Simulation summary

w-BN (P63mc), Hg substituting for B, 1 in 18; PBE+D3; calculated width of the largest electronic gap close to E$_F$: 4.191 eV; calculated HOMO-LUMO energy gap ΔE$_{HL}$: 0.000 eV [observed: undoped BN (hexagonal, P63/mmc): band gap 6.4 eV (approximate)]
HfSiC$_2$ (P3m1, no. 156), Ga substituting for Si (Ga$_{\mathrm{Si}}$) (site 2 of 2), substitution level 1/8; HSE06; calculated width of the largest electronic gap close to E$_F$: 0.783 eV; calculated HOMO-LUMO energy gap ΔE$_{HL}$: 0.362 eV; total spin moment per cell: 0.999 μB; largest local spin magnetic moment μ$_{spin}$: 0.208 μB
Mg$_5$ZnO$_6$ (P2/m, no. 10); PBE; calculated width of the largest electronic gap close to E$_F$: 3.405 eV; calculated HOMO-LUMO energy gap ΔE$_{HL}$: 3.405 eV
ordered Ge$_{2.5}$Si$_{0.5}$N$_4$ (I$\bar{4}$, no. 82); LDA; calculated width of the largest electronic gap close to E$_F$: 1.907 eV; calculated HOMO-LUMO energy gap ΔE$_{HL}$: 1.907 eV
ordered InGa$_{0.5}$Al$_{0.5}$O$_3$ (R3, no. 146); AM05; calculated width of the largest electronic gap close to E$_F$: 1.865 eV; calculated HOMO-LUMO energy gap ΔE$_{HL}$: 1.865 eV
LuH$_3$O$_3$ (P6$_3$, no. 173); r²SCAN; calculated width of the largest electronic gap close to E$_F$: 4.540 eV; calculated HOMO-LUMO energy gap ΔE$_{HL}$: 4.540 eV
ordered In$_{0.5}$Ga$_{0.5}$AlO$_3$ (R3, no. 146), Mg substituting for Al (Mg$_{\mathrm{Al}}$) (site 2 of 2), substitution level 1/8; PBE+D3(BJ); calculated width of the largest electronic gap close to E$_F$: 2.914 eV; calculated HOMO-LUMO energy gap ΔE$_{HL}$: 0.000 eV
Al2Ga3As5 (Cm); HSE03; calculated width of the largest electronic gap close to E$_F$: 1.248 eV; calculated HOMO-LUMO energy gap ΔE$_{HL}$: 1.248 eV [observed: Al0.40Ga0.60As (alloy, F-43m): band gap 1.92 eV (film, 296 K, band-edge photoluminescence peak energy, composition by AES)]
Na$_2$CaOF$_2$ (P4/mmm, no. 123), Ag substituting for Na (Ag$_{\mathrm{Na}}$), substitution level 1/8; HSE06@PBE; calculated width of the largest electronic gap close to E$_F$: 3.807 eV; calculated HOMO-LUMO energy gap ΔE$_{HL}$: 3.807 eV
MnSe (P$\bar{3}$m1, no. 164), neutral O interstitial defect (O$_{\mathrm{i}}$), 36-atom host supercell; PBE0; calculated width of the largest electronic gap close to E$_F$: 1.689 eV; calculated HOMO-LUMO energy gap ΔE$_{HL}$: 1.689 eV; total spin moment per cell: 0.000 μB; largest local spin magnetic moment μ$_{spin}$: 4.379 μB [observed: undoped MnSe (NaCl type, Fm-3m): band gap 2.5 eV]
ordered Mg$_{0.5}$Cd$_{0.5}$Te (P3m1, no. 156), neutral Mg self-interstitial (Mg$_{\mathrm{i}}$), 36-atom host supercell; PBEsol; calculated width of the largest electronic gap close to E$_F$: 0.709 eV; calculated HOMO-LUMO energy gap ΔE$_{HL}$: 0.415 eV
CdBiS$_2$Br (C2/m, no. 12), As substituting for S (As$_{\mathrm{S}}$) (4-fold site), substitution level 1/12; PBE; calculated width of the largest electronic gap close to E$_F$: 1.282 eV; calculated HOMO-LUMO energy gap ΔE$_{HL}$: 0.000 eV
ordered Mg$_{0.5}$Zn$_{0.5}$GeO$_3$ (R3, no. 146), N substituting for O (N$_{\mathrm{O}}$) (3-fold site), substitution level 1/24; r²SCAN+D3(BJ)-ATM; calculated width of the largest electronic gap close to E$_F$: 1.827 eV; calculated HOMO-LUMO energy gap ΔE$_{HL}$: 1.827 eV
TiSnO$_4$ (Cmmm, no. 65), vanadium substituting for Ti, substitution level 1/4; PBEsol; calculated width of the largest electronic gap close to E$_F$: 1.141 eV; calculated HOMO-LUMO energy gap ΔE$_{HL}$: 0.243 eV
GaAs; LDA; calculated width of the largest electronic gap close to E$_F$: 0.266 eV; calculated HOMO-LUMO energy gap ΔE$_{HL}$: 0.266 eV [observed: band gap 1.43 eV (sphalerite, at Γ)]
NiO (R$\bar{3}$m, no. 166); HSE06 (remark: doubtful: the step to a band edge, which was taken from another method's bands, may not hold here); calculated width of the largest electronic gap close to E$_F$: 4.534 eV; calculated HOMO-LUMO energy gap ΔE$_{HL}$: 4.534 eV [observed: band gap 4.0 eV (powder, O K-edge x-ray emission and absorption)]